Simulation summary

We ran r²SCAN on O4SiSn in Cmmm, no. 65 and found that its a-axis lattice constant is 6.254 angstrom, its unit-cell edge length b is 6.426 angstrom, its cell parameter along the c axis is 2.950 angstrom, its crystal density is 5.904 g/cm3, its average nearest-neighbour interatomic distance is 1.834 angstrom and its minimum interatomic distance is 1.753 angstrom.
We ran LDA on HfO5Te in Pnma, no. 62 (remark: doubtful) and found that its hole effective mass mh* harmonically averaged over directions is 1.744 m_e.
We ran PBEsol on Ta substituting for Hf in LiYHfZr in P3m1 (11.1% Ta) and found that its average DOS within approximately ±0.4 eV of the Fermi level is 1.061 states/eV per atom.
When a Fe atom occupying a Mn lattice site (FeMn) in Co4GaMn2Tl in R-3m, no. 166 (1 in 8) is calculated with r²SCAN (remark: doubtful: it includes the strain energy of another functional's geometry), the substitution energy is -0.1 eV.
When bulk O4TaY (C2/c) is measured, the band gap is 5.0 eV (transmittance). When the O4TaY (100) surface in P21, no. 4 (5.1 Å film) is calculated with HSE06@PBE, the calculated lowest direct band-gap energy E_dir is 4.838 eV.
When O substituting for N (site 3 of 4) in alpha-Si3N4 in P31c (1 in 16) is calculated with PBEsol (remark: doubtful: it includes the strain energy of another functional's geometry), the substitution energy is 0.9 eV.
We ran PBE on the CoGe2RhV2 (100) surface in Pmn21, no. 31 (3.7 Å film) and found that its average DOS within approximately ±0.2 eV of the Fermi level is 1.187 states/eV per atom.
We ran PBE+D3(BJ) on a two-dimensional crystal of BiS3Sb in R3m, no. 160 (3 layers) (remark: doubtful) and found that its electron affinity is 5.2 eV.
We ran AM05 on a neutral vacancy on the Co sublattice (VCo) in Al2CoO4 in Fd-3m, no. 227 (28-atom cell) and found that its net μ_spin per cell is 3.049 μB and its largest single-site spin moment (m_max) is 2.791 μB.
We ran r²SCAN on the O4TiW (100) surface in I-4m2, no. 119 (7.9 Å film) and found that its electron work function is 4.0 eV.
When WRuIr2O8 in Cmmm is calculated with revTPSS, the average DOS within approximately ±0.4 eV of the Fermi level is 0.386 states/eV per atom.
When Sn3Si5 in Pm is calculated with MACE-MPA-0 (machine-learned potential), the volume per atom is 26 Å3/atom.
We ran PBE on a Cu atom occupying a Mn lattice site (CuMn) (site 2 of 2) in MnS2Zn in P3m1, no. 156 (12.5% Cu) and found that its net μ_spin per cell is 34 μB and its largest single-site spin moment (m_max) is 4.088 μB.
When the BiCuOTe (100) surface in P4/nmm, no. 129 (8.0 Å film) is calculated with PBEsol, the valence band maximum below the vacuum level is 3.8 eV.
When GeMg4N8Si2Sn in P1, no. 1 is calculated with PBEsol, the volume per atom is 12 Å3/atom.
When the F4MgZn (100) surface in Cmmm, no. 65 (13.4 Å film) is calculated with HSE06@PBE, the electron affinity is 4.3 eV.
When the (010) surface of SnGeSb2Te5 in Cm (6.2 Å film) is calculated with PBEsol, the electron affinity is 3.8 eV.
We ran PBE on a Hf atom occupying a Ta lattice site (HfTa) in ferroelectric LiO3Ta in R3c, no. 161 (1 in 8) and found that its a-axis lattice constant is 5.206 angstrom, its cell parameter along the c axis is 14.00 angstrom, its mean dopant-site bond length (CN = 6) is 2.076 angstrom and its ΔV/V (per-atom volumes) is 1.050 %.
We ran r²SCAN on the rhombohedral perovskite CuLaO3 (11-20) surface (8.2 Å film) and found that its average DOS within approximately ±0.2 eV of the Fermi level is 0.353 states/eV per atom.
When a neutral vacancy on the Si sublattice (VSi) (site 1 of 5) in C6Si5Sn in P3m1, no. 156 (36-atom cell, from the pure elements) is calculated with vdW-DF (remark: doubtful: it includes the strain energy of another functional's geometry), the defect formation energy is 6.8 eV.
We ran PBEsol on the FeB-type SiTi (001) surface (5.0 Å film) and found that its electron work function is 4.4 eV.
When the GeNiPtSi (100) surface in Pmn21, no. 31 (8.7 Å film) is calculated with PBEsol, the γ_surf is 1.7 J m-2.
We ran PBEsol on GeO8SiSn2 in P-1, no. 2 and found that its crystal density is 6.277 g/cm3, its average nearest-neighbour interatomic distance is 1.857 angstrom, its a-axis lattice constant is 4.596 angstrom, its unit-cell edge length b is 5.371 angstrom, its cell parameter along the c axis is 5.384 angstrom and its mean separation ⟨d⟩ between germanium and its 6 closest neighbors is 1.915 angstrom.
When a neutral vacancy on the In sublattice (VIn) (site 1 of 2) in InN2Sc in P2/m, no. 10 (24-atom cell, from the pure elements) is calculated with LDA (remark: doubtful: it includes the strain energy of another functional's geometry), the defect formation energy is 5.0 eV.